{"formula": "Li₅CdAg₆Sn₄", "sg": "Fmm2", "case": "-2% uniaxial strain along [001]", "xc": "DFT (PBE)", "longest distance from Ag to its first shell of neighbours [Å]": 3.083, "mean transverse strain [%]": 0.670}
{"formula": "CaIn₂Si₂", "sg": "P4mm", "case": "+3% biaxial strain in the (001) plane", "xc": "DFT (PBEsol)", "volume [Å³ per atom]": 28.2}
{"formula": "cubic perovskite KSnI3", "sg": "Pm-3m", "case": "at 6 GPa", "xc": "DFT (PBEsol)", "remark": "doubtful: the k-mesh, or the interpolation on it, may be too coarse", "lowest optical phonon at the zone centre (negative if imaginary) [cm⁻¹]": -39.43}
{"formula": "BaSrIrO₄", "sg": "I4mm", "xc": "DFT (PBEsol)", "density of states within about 0.2 eV of the Fermi level [states/eV per atom]": 0.520}
{"formula": "Co₂PtPd", "sg": "Pmmm", "case": "-1.5% biaxial strain in the (001) plane", "xc": "DFT-LDA", "density of states within about 0.2 eV of the Fermi level [states/eV per atom]": 1.225, "mean Fermi velocity [10⁵ m/s]": 2.997, "spin polarisation near the Fermi level [%]": -65.34, "largest spin moment on one atom [μB]": 1.751}
{"formula": "SiO2", "sg": "Pna21", "case": "-1.5% biaxial strain in the (001) plane", "xc": "vdW-DF2", "electron effective mass [electron masses]": 0.54, "experiment": "SiO2 (amorphous): electron mass = 0.5 m_e (film, tunnelling effective mass, thermally grown thin oxide, Fowler-Nordheim tunnelling)"}
{"formula": "rhombohedral RbGeI3", "sg": "R3m", "xc": "r2SCAN meta-GGA", "density [g/cm³]": 4.132, "mean distance to the nearest neighbour [Å]": 3.011, "lattice constant a [Å]": 8.337, "lattice constant c [Å]": 10.79, "mean distance from the Rb site to its 3 nearest neighbours [Å]": 4.035}
{"formula": "Ge₂InSbTe₅", "sg": "P-3m1", "case": "+2.4% biaxial strain in the (0001) plane, other dimensions held", "xc": "rev-vdW-DF2", "mean distance to the nearest neighbour [Å]": 2.962, "shortest distance from In to its first shell of neighbours [Å]": 2.964, "longest distance from In to its first shell of neighbours [Å]": 3.153}
{"formula": "W2VCrN4", "sg": "Pmm2", "case": "+1% uniaxial strain along [100]", "xc": "DFT (PBE)", "computed band gap [eV]": 0.00}
{"formula": "GeBi2Te4", "sg": "R-3m", "xc": "r²SCAN+rVV10", "hole mass (harmonic mean over directions) [m_e]": 0.169}
{"formula": "hcp iridium", "sg": "P6₃/mmc", "case": "-1% biaxial strain in the (0001) plane", "xc": "GFN1-xTB (tight binding)", "remark": "without LO-TO splitting", "highest zone-center phonon [cm⁻¹]": 102}
{"formula": "nickel monosilicide", "sg": "Pmmn", "case": "+1.2% uniaxial strain along [010]", "xc": "DFT (PBEsol)", "volume [Å³ per atom]": 11.3, "experiment": "unstrained NiSi (Pnma): volume = 12.15 Å³/atom (diffraction)"}